First-principles data

| Formula | Space group | Case | experiment | Functional | Remark | Highest-frequency Γ mode without LO–TO splitting [cm^-1] |
|---|---|---|---|---|---|---|
| CsCl-type CoSi | Pm$\bar{3}$m | - | CoSi (P213): highest zone-centre phonon = 420 cm⁻¹ (single crystal, infrared reflectivity) | MACE-MPA-0 (machine-learned potential) | without LO-TO splitting | 296 |
| Ba$_{2}$CdAl$_{2}$O$_{6}$ | C2/m | - | - | MACE-MPA-0 (machine-learned potential) | without LO-TO splitting | 865 |
| In$_{3}$GaSeS$_{3}$ | Pm | (001) biaxial strain, ε$_{∥}$ = -3%, ε$_{⊥}$ = 0 | - | r2SCAN | without LO-TO splitting | 348 |
| Mn$_{2}$Fe$_{2}$PdPt | P2/m | - | - | r2SCAN | not the ground state; without LO-TO splitting | 287 |
| Sr$_{3}$TaN$_{3}$ | Cmcm | - | - | r2SCAN | without LO-TO splitting | 780 |
| Pb$_{2}$HgSn$_{3}$Se$_{6}$ | C2/m | uniaxially strained by -2% along [010] | - | PBEsol | without LO-TO splitting | 149 |
| Be3N2 | P63/mmc | +2.4% biaxial strain in the (0001) plane, other dimensions held | - | r2SCAN | without LO-TO splitting | 1116 |
| YAlIn$_{2}$N$_{4}$ | P$\bar{4}$2m | - | - | PBEsol | without LO-TO splitting | 635 |
| PbSi7C8 | F-43m | - | - | r2SCAN | without LO-TO splitting | 827 |
| LiK$_{2}$Rb$_{2}$F$_{5}$ | C2/m | - | - | PBEsol | without LO-TO splitting | 392 |
| ordered In$_{0.2}$Al$_{0.8}$N | R$\bar{3}$m | at 4 GPa | - | PBEsol | without LO-TO splitting | 804 |
| K2CaH3F | Immm | +1% biaxial strain in the (001) plane | - | r2SCAN | without LO-TO splitting | 1234 |
| C54 RuAl$_{2}$ | - | at 3 GPa | - | PET-MAD-S 1.6 (machine-learned potential) | without LO-TO splitting | 478 |
| NaLaVO$_{4}$ | P4/nmm | uniaxially strained by -2.25% along [001] | - | SevenNet-0 (machine-learned potential) | not the ground state; without LO-TO splitting | 883 |
| Pd5Pt | P4/mmm | - | - | r2SCAN | without LO-TO splitting | 213 |
| NaGaAs | C2/m | (001) biaxial strain, ε$_{∥}$ = -3%, ε$_{⊥}$ = 0 | - | r2SCAN | without LO-TO splitting | 284 |